ScHfPt5 (P4/mmm) / r2SCAN / calculated electronic band gap: 0.00 eV
Ba2CaTeO6 (Fm-3m) / HSE06 / calculated electronic band gap: 5.35 eV
monoclinic SbS2 (C2/m, monoclinic) / r2SCAN+rVV10 / calculated electronic band gap: 1.30 eV
Mg4Zn7O11 (R-3m) / HSE06 / calculated electronic band gap: 3.83 eV
monoclinic KInNb2B4O12 (Pc, monoclinic) / HSE06 / calculated electronic band gap: 3.80 eV
rhombohedral RaBaPt (R3m, rhombohedral) / r2SCAN+rVV10 / calculated electronic band gap: 0.00 eV
β-TeO2 / HSE06 / calculated electronic band gap: 3.29 eV; vs lab value: optical gap = 3.7 eV (optical absorption)
monoclinic SbO(SO4)F (P21/c, monoclinic) / G0W0 with spin-orbit coupling / calculated electronic band gap: 6.31 eV